Ba2IrH5 [I4mm] was studied in PET-OMAD-S (machine-learned potential), where its heat of formation equals -0.6 eV/atom.
Within rVV10, In1 Na1 P2 S3 Se3 [P1] is found to have a bulk elastic modulus of 25 GPa.
Within DD-RSH-CAM, Ag7 O6 Ta1 [R3] is found to have a calculated band gap of 2.0 eV.
Within DFT-HSE06, Cd2 Hg1 Mg2 Te5 [R3m] ((0001) biaxial strain, ε = -2.4%) is found to have an ε⊥ (normal to the (0001) plane) of 1.933 %.
Cs2NaAlBr6 [Fm-3m] was studied in DFT-PBEsol, where its me* equals 0.33 m_0.
Within PET-OMat-S (machine-learned potential), InGaN2 [P-4m2] (-2% biaxial strain in the (100) plane) is found to have a volume of 13 Å³/atom.
Al4 N3 P1 [P-43m] (+2.25% (001) biaxial strain, out-of-plane dimension fixed) was studied in vdW-DF-cx, where its energy difference ΔE with respect to the unstrained lattice equals 12.50 meV atom⁻¹ and its average of the two in-plane principal stresses (tension taken as positive) equals 6.585 GPa.
Within DFT-PBEsol, B3 C1 Ni8 [P422] is found to have a single-crystal elastic constant C33 of 378.1 GPa, a single-crystal elastic constant C44 of 65.77 GPa, a Poisson's ratio (Hill) of 0.349, a vL (polycrystal) of 6.943 km s⁻¹, a transverse wave speed cT in a polycrystalline solid of 3.339 km s⁻¹ and a ΘD (elastic) of 548.8 K.
Zn6SeSTe4 [I222] was studied in PET-OMAD-S (machine-learned potential), where its volume equals 23 Å³/atom.
Al1 Cu2 [I4/mmm] (lattice fixed to that of Au2Al) was studied in DFT-r2SCAN, where its near-Fermi-level density of states (DOS, window half-width ≈ 0.2 eV) equals 0.298 states/eV per atom and its average Fermi velocity equals 10.08 10⁵ m/s.
Within DFT-r2SCAN, Cd1 Mg3 O4 [P3m1] is found to have a me* of 0.39 m_0.
Within SevenNet-0 (machine-learned potential), Ge1 K2 Mg1 Se4 [I-42m] ((110) biaxial strain, ε = +3.6%) is found to have a volume of 29 Å³/atom.
Within SCAN, RbCaBr3 [Pm-3m] is found to have a volume of 36 Å³/atom.
Within PBEsol+SOC, Co2 Ge1 Ni2 Si1 [P4mm] is found to have a net magnetic moment μ of 0.1 μB/atom.
Within DFT-PBEsol, Cd5 S1 Se3 Te1 [R3m] (uniaxial [11-20] strain of -2.4%) is found to have a lowest ω_opt(Γ) (< 0 if imaginary) of 20.67 cm^-1.
Ba1 O8 P2 Sn1 [C2/m] was studied in CHGNet 0.3.0+D3(BJ) (machine-learned potential), where its volume equals 14 Å³/atom. When it is measured, the volume is 14.13 Å³/atom (293 K, diffraction).
Within DFT-PBEsol, Ba1 Pd1 Zn3 [I4mm] is found to have a heat of formation of -0.3 eV/atom.
Ag1 Ba4 Li3 P4 [Imm2] was studied in MACE-MPA-0 (machine-learned potential), where its bulk elastic modulus equals 46 GPa.
Cd1 Cu2 S3 Sn1 Te1 [Cm] was studied in HISS, where its me* equals 0.17 m_0.
Mg2Pd2Al [Immm] was studied in DFT-HSE06, where its near-Fermi-level density of states (DOS, window half-width ≈ 0.2 eV) equals 0.333 states/eV per atom.
eta-AuSn4 [Ccce] (+0.8% uniaxial strain along [001]) was studied in DFT-r2SCAN, where its volume equals 26 Å³/atom. As measured, unstrained AuSn4 (Aea2) has a volume of 24.84 Å³/atom (diffraction).
Within DFT-r2SCAN, Sb1 Te1 Zn2 [Amm2] is found to have a volume of 24 Å³/atom.
Mn2CoSn [F-43m] was studied in AM05 (remark: doubtful: the run may have ended in a false, metastable or unconverged electronic or spin state), where its net magnetic moment μ equals 1.9 μB/atom. As measured, Mn2CoSn (F-43m) has a saturation moment per atom of 0.745 μB (polycrystal, 5 K, SQUID).
Within r2SCAN+D3(BJ), Nb1 S3 Se1 W1 [P3m1] is found to have a heat of formation of -1.0 eV/atom.